r2SCAN gives a (01-1)-oriented surface of Cd15Zn16AlPTe31 (space group P1) an E_surf of 0.28 J/m^2.
HSE06 predicts that spinel sodium wolframate has a theoretical electronic band gap of 6.71 eV.
r2SCAN gives Y3InAs2Te2 (space group P3m1) a magnetic moment per atom of 0.00 μ_B/atom.
r2SCAN gives Hf3Ti3C5O (space group Cm) a cell volume per atom of 11.3 A^3/atom.
r2SCAN gives NiHf3S6 (space group R3) a B0 of 64 GPa.
r2SCAN gives Hf3TaMo4C8 (space group P63/mmc) a ΔEf of -0.56 eV atom⁻¹.
r2SCAN gives Nb2InB3 (space group Cmmm) a magnetic moment per atom of 0.00 μ_B/atom.
PBEsol predicts that ZrCuGe (space group Pnma) has an average vacancy-set energy of 1.89 eV.
r2SCAN gives ZrTiCo2 (space group Fm-3m) a maximum local moment m_max of 1.47 μB, a magnetisation μ0M of 0.36 T, an absolute spin polarisation at the Fermi level of 54 % and an energy change from FM to the most stable non-FM ordering of 22 meV per magnetic atom.
r2SCAN gives a (110)-oriented surface of KThPt4 (space group F-43m) an E_surf of 1.03 J/m^2.
r2SCAN predicts that Nb5Sb4 (space group I4/m) has a shear modulus of elasticity of 51 GPa and an elastic modulus of 130 GPa.
r²SCAN, from the Fermi surface gives HfNi4Cu (space group F-43m) a directionally averaged Drude plasma energy of 3.94 eV.
r²SCAN+rVV10 gives Cs2RuIr7Te16 (space group Pm) a cell volume per atom of 26.5 A^3/atom.
an estimate of Ce³⁺'s light (PBEsol ΔSCF and a learned potential's force constants) predicts that Lu2Si3O3N4 (space group P-42_1m) has a Ce(III) luminescence Stokes shift (est.) of 0.22 eV and an estimated FWHM of each of the two Ce³⁺ emission bands at 300 K of 205 meV.
r²SCAN+rVV10 predicts that Zn3WO6 (space group R3) has a cell volume per atom of 10.6 A^3/atom.
r²SCAN+rVV10 predicts that La4YAu2Bi (space group P212121) has a cell volume per atom of 30.9 A^3/atom.
HSE06 predicts that BaPtTeO6 (space group P312) has a magnetic moment per atom of 0.00 μ_B/atom.
r2SCAN predicts that a (021)-oriented surface of ScGa7N8 (space group Cm) has an E_surf of 1.72 J/m^2.
r²SCAN+rVV10 gives a (130)-oriented surface of BiSeS (space group Cmc2_1) an E_surf of 0.46 J/m^2.
r2SCAN predicts that a (110)-oriented surface of Cs2PdSi5Se4S8 (space group I4/mcm) has an E_surf of 0.07 J/m^2.
HSE06 predicts that CuIn2PS2 (space group I-4m2) has a theoretical electronic band gap of 0.98 eV.
r²SCAN+rVV10 gives a (101)-oriented surface of SrZnO2 (strontium zincate) (space group Pnma) an E_surf of 1.11 J/m^2.
r2SCAN predicts that IrBi2 (space group Pa-3) has a magnetic moment per atom of 0.00 μ_B/atom.
PBEsol gives Ba2Y2(CN2)5 (space group C2/m) a shear modulus of elasticity of 22 GPa and an elastic modulus of 58 GPa.